{"compound": "MnFeSeTe", "space_group": "Pmm2", "method": "r2SCAN+rVV10", "calculated electronic band gap [eV]": 0.00}
{"compound": "ZrTaSi2", "space_group": "Pmmm", "method": "RPBE", "calculated electronic band gap [eV]": 0.00}
{"compound": "wurtzite SiGe", "space_group": "P63mc", "method": "MS2", "calculated electronic band gap [eV]": 0.83, "experimental value": "Si0.5Ge0.5 (alloy, amorphous): optical gap 1.43 eV (film, hydrogenated a-Si,Ge:H, about 50 at.% Ge, magnetron sputtered, Tauc plot)"}
{"compound": "BN", "space_group": "P63/mmc", "system": "+3.6% biaxial strain in the (0001) plane, other dimensions held", "method": "rVV10", "calculated electronic band gap [eV]": 3.26, "experimental value": "unstrained BN (h-BN, P63/mmc): band gap 6.1 eV"}
{"compound": "In3PAs2", "space_group": "C222", "method": "LDA", "calculated electronic band gap [eV]": 0.00, "experimental value": "In3PAs2 (alloy, F-43m): band gap 0.7 eV (0 K, transmission edge and photoluminescence)"}
{"compound": "LaSF", "space_group": "P4/nmm", "method": "PBEsol", "calculated electronic band gap [eV]": 1.28, "experimental value": "band gap 2.8 eV (optical absorption edge)"}
{"compound": "ordered MgBr1.5I0.5", "space_group": "P3m1", "system": "+3% uniaxial strain parallel to [11-20]", "method": "PBE+D3(BJ)", "calculated electronic band gap [eV]": 2.95}
{"compound": "K2PbSnO3", "space_group": "C2", "method": "PBE+D3(BJ)", "calculated electronic band gap [eV]": 1.25}
{"compound": "YNbO4", "space_group": "P-4m2", "system": "4 GPa", "method": "GW (G0W0 from PBE)", "calculated electronic band gap [eV]": 2.75, "experimental value": "YNbO4 (C2/c) at ambient pressure: band gap 4.1 eV"}
{"compound": "η-Fe5Si3", "system": "-1.2% equibiaxial strain in (0001)", "method": "LDA", "calculated electronic band gap [eV]": 0.00, "experimental value": "unstrained Fe5Si3 (P63/mcm): band gap 0 eV (metallic, no gap)"}
{"compound": "ordered HfSSe0.5Te0.5", "space_group": "Cm", "method": "LDA", "calculated electronic band gap [eV]": 0.00}
{"compound": "KSb2", "space_group": "C2/m", "method": "PBE", "calculated electronic band gap [eV]": 0.19}
{"compound": "ScAuGe", "space_group": "F-43m", "method": "vdW-DF-cx", "calculated electronic band gap [eV]": 0.27}
{"compound": "Re3N", "space_group": "P-6m2", "method": "PBE+SOC", "calculated electronic band gap [eV]": 0.00}
{"compound": "ScIn2AlO6", "space_group": "R3", "system": "at 15 GPa", "method": "PBE", "calculated electronic band gap [eV]": 3.37}
{"compound": "MgSnSTe", "space_group": "P4/mmm", "system": "at 4 GPa", "method": "r2SCAN", "calculated electronic band gap [eV]": 0.00}